First-principles data

formula	space group	system	measured	theory	remark	calculated lowest direct bandgap [eV]
wolframite-type GaTaO4	-	(001) surface, t_film = 12.4 Å	-	SCAN+rVV10	-	3.445
monoclinic CdZn3S3Se	Cm	(010) surface, t_film = 5.9 Å	-	N12-SX	-	3.474
ScAgSe2	P212121	(100) surface, 9.9 Å film	-	r2SCAN+D3(BJ)	-	1.227
monoclinic SrTeF6	C2/m	(010) surface, t_film = 9.5 Å	-	HSE06	-	4.467
orthorhombic PbBrI	Pnma	(110) surface, t_film = 10.0 Å	-	PBEsol+D3(BJ)	-	2.490
Cs2AgCl7	I4/mmm	(010) surface, 11.3 Å film	-	HISS	-	2.193
monoclinic Ca2LaSbO6	P21/c	(001) surface, t_film = 8.2 Å	-	r2SCAN+D4	doubtful: the cells may differ in a second way, such as a distortion that only some of them made, so their differences needn't come from the stated change	3.740
monoclinic BaLaCuS3	P21/m	(010) surface, t_film = 6.1 Å	-	PBEsol	-	1.045
monoclinic InSbS4	P2/m	nanosheet, 1-layer	-	rev-vdW-DF2	-	0.669
monoclinic NiS2	P21/c	nanosheet, 4 ML	-	rVV10	-	0.535
orthorhombic Cu2CdSiS2Se2	Fmm2	(110) surface, t_film = 5.5 Å	-	HSE06	-	2.475
orthorhombic PbO2	Pnma	(001) surface, t_film = 11.3 Å	-	HSE06	-	1.286
rhombohedral Sn2SSe3	R-3m	nanosheet, 1-layer	-	HSE06+D3	-	1.628
tetragonal BaSe2S	P-421m	-	-	HSE06	-	2.070
monoclinic TiSnS3Se	Pm	nanosheet, 1-layer	-	HSE06+D3	-	1.239
wolframite-type MgMoO4	-	(010) surface, t_film = 11.4 Å	bulk MgMoO4 (C2/m): band gap = 4.97 eV (single crystal, optical absorption edge)	HSE06	-	4.323
orthorhombic Sc3GaAlN5	Imm2	(010) surface, t_film = 4.4 Å	-	HSE06	-	2.334
PbSnTe2	-	slab model of the (11-20) surface, approx. thickness: 9 Å, orientation: {110} (parent cubic basis), substitution: S for outermost Te	-	HISS	-	1.410
orthorhombic IrSbS	Pca21	(010) surface, t_film = 12.0 Å	-	HSE06	-	0.929
trigonal TlCdInBr6	P312	-	-	PBEsol	-	2.208
SrW2O6	C2/m	(010) surface, 8.8 Å film	-	PBEsol	-	1.695
AuGaS2	Cc	(010) surface, 4.2 Å film	-	HSE06	-	2.691
monoclinic GaVO4	C2/m	(001) surface, t_film = 18.6 Å	-	r2SCAN+D3(BJ)-ATM	-	2.490
trigonal ScInN2	P3m1	(11-20) surface, t_film = 5.3 Å	-	HISS	-	2.310